Calculated properties

nickeline (NiAs) [P6₃/mmc], (101̄0) facet, slab thickness = 6.2 Å by PBEsol -> work function Φ 4.97 eV
2H graphite (C) by rVV10 -> unit-cell edge length a 2.470 angstrom, c-axis length 6.764 angstrom [lab value: a = 2.46, c = 6.71 Å (hexagonal)]
2H-NbSe₂ [P6₃/mmc], Oᵢ⁰ defect, 24 atoms per supercell by r²SCAN+D3(BJ) -> DOS near EF (about ±0.4 eV) 0.468 states/eV per atom
(0 0 1)-oriented B1 AlN surface, slab thickness = 6.1 Å by PBEsol -> γ_surf 1.56 J/m2
indium aluminum antimonide InAlSb₂ [P3m1], Inᵢ⁰ defect, 36 atoms per supercell by PBEsol -> largest displacement magnitude among host-lattice atoms 0.155 angstrom
beta-Sn3N4 [P63/m], (0001) surface, 5.2 Å film by PBE -> γ_surf 1.54 J/m2
gallium aluminum arsenide Ga₂AlAs₃ [Imm2], (1 0 0) facet, slab thickness = 8.0 Å by PBE (remark: doubtful: it includes the strain energy of another functional's geometry) -> γ_surf 0.60 J/m2
Au2Cu5 [C2/m] by PET-OMat-S (machine-learned potential) -> G_VRH 24.74 GPa, polycrystalline Young's modulus (Hill) 69.95 GPa
(0 1 0)-oriented Ga surface [Cmce], slab thickness = 11.5 Å by LDA -> work function Φ 4.59 eV [lab value: Ga (Cmce): work function = 4.32 eV (polycrystal, photoelectric effect)]
zirconium nitride ZrN [P6₃/mmc], (101̄0) facet, slab thickness = 11.0 Å by PBE -> work function Φ 4.08 eV [lab value: ZrN (Fm-3m): work function = 3.9 eV]
NaCl-type HfC by PBE -> polycrystalline Poisson's ratio ν (Hill average) 0.193, longitudinal wave velocity of the polycrystalline aggregate 6.308 km s⁻¹, vt (polycrystal) 3.892 km s⁻¹, Debye temperature (elastic) 553.4 K [lab value: Poisson's ratio = 0.166 (polycrystal, 95% dense, 298 K), Debye temperature = 553 K (from elastic constants, per gram-atom basis, average or preferred value)]
moganite (SiO₂) by SevenNet-0 (machine-learned potential) -> heat of formation -2.84 eV per atom [lab value: SiO2 (phase not stated): formation enthalpy = -910.9 kJ/mol (298 K)]
CoNiSi4 [P4/mmm], (101) surface, 6.2 Å film by PBEsol -> ⟨dNN⟩ 2.275 angstrom, slab thickness between the outermost nuclei 4.447 angstrom, shortest interatomic distance d_min 2.253 angstrom
BN [Fmm2], Hᵢ⁰ defect, +0.75% biaxial (010) strain, 24-atom supercell, B-rich conditions by MS2 (remark: doubtful: it includes the strain energy of another functional's geometry) -> defect formation enthalpy ΔHf 3.37 eV
InGa5P3As3 [Pm], Ge substituting for P (site 2 of 3), 1 in 6 by MS2 -> calculated E_LUMO − E_HOMO 0.000 eV
1T-HfSe2 [P-3m1], sheet, 1 layer by LDA -> EA 5.28 eV
gallium aluminum arsenide GaAl₄As₅ [Imm2], (1 0 0) facet, slab thickness = 6.1 Å by PBE -> ⟨dNN⟩ 2.467 angstrom, slab thickness between the outermost nuclei 4.552 angstrom, shortest interatomic distance d_min 2.450 angstrom
Mo₄S₆TeSe, 2D form by PET-OMat-S (machine-learned potential) -> ΔE_mix vs. isostructural 2D Mo₂S₃Se and 2D Mo₂S₃Te -2.973 meV/atom
AlGa5P6 [P31m] by WC (remark: doubtful: it includes the strain energy of another functional's geometry) -> heat of formation -0.41 eV per atom
(101̄1)-oriented intermetallic AgAl surface [R3̄m], slab thickness = 7.7 Å by PBE+D3 (remark: doubtful) -> DOS near EF (about ±0.2 eV) 0.357 states/eV per atom
CuPt-ordered GaAlAs2 [R3m], (11-20) surface, 4.1 Å film by PBE -> EA 3.68 eV
SnSi₅Ge₆ [Cm], V_Ge⁰ defect (site 4 of 6), 36 atoms per supercell by PBEsol -> avg. 1NN radial relaxation around the defect (+ outward, − inward) -0.609 angstrom, largest displacement magnitude among host-lattice atoms 2.077 angstrom
niobium tungsten molybdenum sulfide Nb₂W₂MoS₁₀ [Cm], 2D form, 2 monolayers by LDA -> DOS near EF (about ±0.2 eV) 0.360 states/eV per atom
lanthanum copper silicide LaCu₂Si₂ [I4/mmm], (1 0 0) facet, slab thickness = 4.1 Å by PBEsol -> work function Φ 3.77 eV
indium aluminum gallium phosphide In₂AlGaP₄ [Cm], (0 1 0) facet, slab thickness = 8.1 Å by r2SCAN -> ⟨dNN⟩ 2.390 angstrom, slab thickness between the outermost nuclei 6.621 angstrom, shortest interatomic distance d_min 2.318 angstrom
titanium vanadium oxide TiVO₄ [Cmmm], (1 0 0) facet, slab thickness = 13.0 Å by PBE -> ⟨dNN⟩ 1.842 angstrom, slab thickness between the outermost nuclei 12.79 angstrom, shortest interatomic distance d_min 1.746 angstrom
strontium calcium titanium oxide SrCaTi₂O₆ [I4̄2m], (1 0 0) facet, slab thickness = 5.4 Å by PBEsol -> ionization potential (IP) 5.68 eV
(0 1 0)-oriented intermetallic Ru₅Pt surface [Pmmn], slab thickness = 12.9 Å by PBEsol -> γ_surf 3.34 J/m2
intermetallic CoPtNi [P3m1] by PET-OMat-S (machine-learned potential) -> C44 78.64 GPa, polycrystalline Poisson's ratio ν (Hill average) 0.298, longitudinal wave velocity of the polycrystalline aggregate 4.990 km s⁻¹, vt (polycrystal) 2.678 km s⁻¹, Debye temperature (elastic) 380.9 K
MnNiCl₂I₂ [Cm], 2D form, 1-layer-thick film by rev-vdW-DF2 -> cleaving energy 0.24 J/m2
cesium iodide CsI, (001) thin film, thickness ~8 Å, Tl replacing the outermost Cs atoms by LDA -> EA 3.15 eV
lithium tantalum niobium sulfide Li₂TaNbS₆ [R3] by PBE0@PBE -> calculated Eg 2.37 eV